Calculated properties

PET-MAD-S 1.6 (machine-learned potential) predicts that GaAlO3 [P21] (+0.75% uniaxial strain along [100]) has a mean atomic volume of 14 Å³/atom.
PBE gives ordered Hg0.25Cd0.75S0.5Se0.5 [P3m1] a mean atomic volume of 28 Å³/atom.
SevenNet-0 (machine-learned potential) gives hexagonal lanthanum oxysulfide a mean atomic volume of 20 Å³/atom. In the lab, La2O2S (P-3m1) shows a volume of 19.70 Å³/atom (diffraction).
r2SCAN gives Al6Se7 [P21/m] a mean atomic volume of 22 Å³/atom.
rigid-ion Morse (force field) predicts that ordered Ge0.25Si0.75O2 [P321] (under biaxial strain of -2% in the (0001) plane) has a mean atomic volume of 17 Å³/atom.
r2SCAN predicts that IrRh [P4/mmm] has a mean atomic volume of 14 Å³/atom.
PET-OMAD-S (machine-learned potential) predicts that Pt4Si3Ge [Pm] (-1.5% biaxial strain in the (001) plane) has a mean atomic volume of 15 Å³/atom.
PBE gives GaLu3O6 [R3] a mean atomic volume of 13 Å³/atom.
PET-MAD-S 1.6 (machine-learned potential) gives CaGaN2Sc [R3m] a mean atomic volume of 14 Å³/atom.
r2SCAN gives Li2NaPb [Fm-3m] a mean atomic volume of 21 Å³/atom.
MACE-MPA-0+D3(BJ) (machine-learned potential) gives ordered W0.5Mo0.5Te2 [P-6m2] a mean atomic volume of 25 Å³/atom.
PBE predicts that ordered Hf0.25Zr0.75Se2 [C2/c] has a mean atomic volume of 24 Å³/atom.
r2SCAN+D3(BJ) gives ReS2Se2W [P-6m2] (under biaxial strain of +2.25% in the (0001) plane) a mean atomic volume of 19 Å³/atom.
MACE-MPA-0 (machine-learned potential) predicts that MnNiS2 [R-3m] has a mean atomic volume of 15 Å³/atom.
SevenNet-0 (machine-learned potential) gives AlFeLa2O6 [R-3] (uniaxial strain ∥ [0001]: -3%) a mean atomic volume of 12 Å³/atom.
r2SCAN predicts that MgCd2ZnS4 [R3m] has a mean atomic volume of 23 Å³/atom.
PET-OMat-S (machine-learned potential) gives CaGe4LaPd4 [C2/m] a mean atomic volume of 20 Å³/atom.
PET-OMAD-S (machine-learned potential) predicts that ZrTi2VSi4 [Pmmm] (at 6 GPa) has a mean atomic volume of 14 Å³/atom.
LDA gives AlBN2 [P-6m2] a mean atomic volume of 11 Å³/atom.
PBE predicts that Ca2PbSnO6 [P4/mmm] has a mean atomic volume of 14 Å³/atom.
MACE-MPA-0 (machine-learned potential) gives CuIr [P4/mmm] a mean atomic volume of 13 Å³/atom.
PBE+D3(BJ) gives TiNbW2S4Se4 [P-6m2] a mean atomic volume of 19 Å³/atom.
MACE-MPA-0 (machine-learned potential) predicts that MoPb2 [I4/mmm] has a mean atomic volume of 22 Å³/atom.
PBE gives Cd2MgSe4Sn [Pmm2] a mean atomic volume of 34 Å³/atom.